First-principles data

[DFT-PBE] ordered Ta0.5Nb0.5N (Pmma), Zr_Nb, 1 out of 8: energy of substitution = -1.0 eV
[SevenNet-0 (machine-learned potential)] fluorite-type Al2Cu (Fm-3m), Zn_Al, 1 out of 16: energy of substitution = 0.3 eV
[B3LYP] α-silicon nitride (P31c), S_N (site 2 of 4), 1 out of 16: theoretical width of the largest electronic gap close to EF = 4.365 eV, theoretical energy separation between the highest filled and lowest empty states = 0.000 eV, total spin moment ms of the cell = 1 μB, maximum site-projected spin moment = 0.043 μB; vs observed: undoped Si3N4 (P31c): optical gap = 5.6 eV (powder, diffuse reflectance edge)
[PW91] C49 titanium disilicide(001) surface, 7.1 Å thick (remark: doubtful: it includes the strain energy of another functional's geometry): surface energy γ = 1.6 J/m²
[LAK] YLuZn17 (R3m) (remark: doubtful: it includes the strain energy of another functional's geometry): alloy formation enthalpy from the R-3m parent compounds Y2Zn17 and Lu2Zn17 = 0.285 meV atom⁻¹
[r2SCAN+D3(BJ)] ordered Ga0.5Al0.5N (P3m1), Pb_Al (site 2 of 2), 1 out of 8: theoretical width of the largest electronic gap close to EF = 1.966 eV, theoretical energy separation between the highest filled and lowest empty states = 0.000 eV
[HSE06@PBE] MgCd2S2Se(11-20) surface (P3m1), 4.2 Å thick: theoretical direct gap Eg,dir = 3.302 eV
[DFT-PBE] Y6ScInN8 (C2/m), Ba substituting for Y (site 2 of 3), 1 in 12 (remark: doubtful: the moment doesn't fit the electron count, so bands are partly filled on this k-mesh): total spin moment ms of the cell = 0.667 μB, maximum site-projected spin moment = 0.074 μB
[PBE0] In2CS(11-20) surface (R3m), 11.5 Å thick: theoretical direct gap Eg,dir = 1.522 eV
[DFT-PBE] Ga3AsSb2 (P3m1) (remark: doubtful): near-Fermi-level density of states (DOS, window half-width ≈ 0.4 eV) = 0.056 states/eV per atom
[DFT-PBEsol] NbSnS2 (P63/mmc), P substituting for S, 1 in 16: cell parameter a = 3.304 Å, c-axis lattice parameter = 17.29 Å, average bond length at the dopant site (3 nearest neighbors) = 2.472 Å, relative change in mean atomic volume = 0.269 %
[DFT-PBEsol] niobium monoxide (Pm-3m), v_Nb[0], 24-atom cell, O-rich growth conditions: energy of formation = -2.4 eV
[DFT (LDA)] MnGe (P213), (001) surface, 9.4 Å film: near-Fermi-level density of states (DOS, window half-width ≈ 0.2 eV) = 0.802 states/eV per atom, electron spin polarization in an energy window around EF = -5.61 %, maximum site-projected spin moment = 2.715 μB
[MS2] In2GaTe3 (P-3m1) (remark: doubtful: it includes the strain energy of another functional's geometry): formation energy per atom = -0.3 eV atom⁻¹
[DFT-PBEsol] HfZrTiN3(010) surface (Imm2), 6.7 Å thick: E_vac − EF = 2.5 eV
[DFT-PBE] MgCdSe2 (R3m), (11-20) surface, 4.3 Å film: E_vac − E_VBM = 6.1 eV
[DFT-PBE] ordered In0.4Ga0.6As (R3m): cell parameter a = 4.192 Å, c-axis lattice parameter = 51.45 Å
[DFT (r2SCAN)] KNaSe(110) surface (F-43m), 10.3 Å thick: conduction band minimum below the vacuum level = 1.5 eV
[DFT-PBEsol] ordered Sn0.5Ge0.5N(010) surface (Ima2), 11.5 Å thick: surface energy γ = 1.2 J/m²
[PW91] PdRu3 (Pm-3m): near-Fermi-level density of states (DOS, window half-width ≈ 0.2 eV) = 1.169 states/eV per atom, average band velocity magnitude at EF = 5.191 10⁵ m/s
[WC] ordered Ge1.5Si1.5N4 (C2), B_Ge (site 1 of 2), 1 out of 6 (remark: doubtful: it includes the strain energy of another functional's geometry): energy of substitution = -0.2 eV
[DFT-PBE] TiNbCN (I-4m2): theoretical band-gap energy = 0.0 eV
[DFT-PBEsol] bixbyite yttria, Ti_Y (site 2 of 2), 1 out of 16 (remark: doubtful: it includes the strain energy of another functional's geometry): energy of substitution = 2.6 eV
[DFT-PBE] AlCu(10-11) surface (R-3m), 4.8 Å thick: E_vac − EF = 4.4 eV
[DFT-PBEsol] Ga3As2Sb (C2), (100) surface, 12.4 Å film: surface energy γ = 0.6 J/m²
[DFT (r2SCAN)] NaIO2F2 (Cmcm), Cd_Na, 1 out of 4 (remark: doubtful): energy of substitution = 3.2 eV
[DFT (r2SCAN)] CsCd4P3(11-20) surface (R-3m), 8.7 Å thick: mean NN distance = 2.692 Å, z_max − z_min of the slab's atomic positions = 7.620 Å, shortest interatomic distance d_min = 2.478 Å
[MACE-MPA-0 (machine-learned potential)] hcp rhenium, W_Re, 1 out of 36: energy of substitution = 0.5 eV
[DFT-PBE] ordered Sc0.25In0.25Ga0.25Al0.25N (P2/m): alloy formation enthalpy from the P2/m parent compounds ScIn2AlN4 and ScGa2AlN4 = -6.357 meV atom⁻¹
[DFT-PBE] columbite titania(010) surface, 5.6 Å thick: conduction band minimum below the vacuum level = 4.6 eV; vs observed: TiO2 (rutile, P42/mnm): electron affinity = 4 eV (single crystal, vacuum-reduced n-type, derived using Au work function 4.9 eV, Au Schottky barrier height)
[DFT-PBEsol] full-Heusler Co2FeGe(110) surface, 6.0 Å thick: theoretical band-gap energy = 0.0 eV
[DFT-PBE] Li6Cl5Br (P2/m), F_Cl (site 2 of 3), 1 out of 10: theoretical width of the largest electronic gap close to EF = 4.816 eV, theoretical energy separation between the highest filled and lowest empty states = 4.816 eV